DFT results

1. Sc2Ga2AlN5 (space group R3m): PBEsol C13 98.51 GPa, C33 472.7 GPa, C44 103.7 GPa, isotropic Poisson ratio (VRH) 0.262, aggregate compressional wave velocity VP 8.511 km/s, transverse wave speed cT in a polycrystalline solid 4.830 km/s
2. Ni2In-type CaH2, unrelaxed symmetry: Cmcm: PBEsol+D3 cell volume per atom 10 Å3/atom; vs expt.: CaH2 (Pnma): volume 12.23 Å³/atom (293 K, diffraction)
3. AgScGeO4 (space group No. 82): r²SCAN conduction-band effective mass 0.55 m_0
4. Ta3NbAu6 (space group Amm2): PET-OMAD-S (machine-learned potential) bulk modulus K 182 GPa
5. CaAgPtGe2 (space group No. 119): PBEsol mass density 8.457 g/cm³, avg. NN distance rNN 2.662 Å, lattice parameter a 4.333 Å, lattice parameter c 10.21 Å, Ag-site bond length averaged over the 4 nearest neighbours 2.537 Å
6. NaInS2 (space group No. 164): PET-MAD-S 1.6 (machine-learned potential) bulk modulus K 51 GPa
7. TaS2 (space group No. 166), (0001) in-plane biaxial strain of -0.8%: LDA lowest zone-center optical phonon frequency (negative if imaginary) 232.3 1/cm
8. Zn3PCl3 (space group No. 6): PET-OMat-S (machine-learned potential) isotropic shear modulus μ (Hill approximation) 13.06 GPa, modulus of elasticity (Hill average) 33.76 GPa, isotropic Poisson ratio (VRH) 0.292, aggregate compressional wave velocity VP 3.770 km/s, transverse wave speed cT in a polycrystalline solid 2.043 km/s, θD^el 231.3 K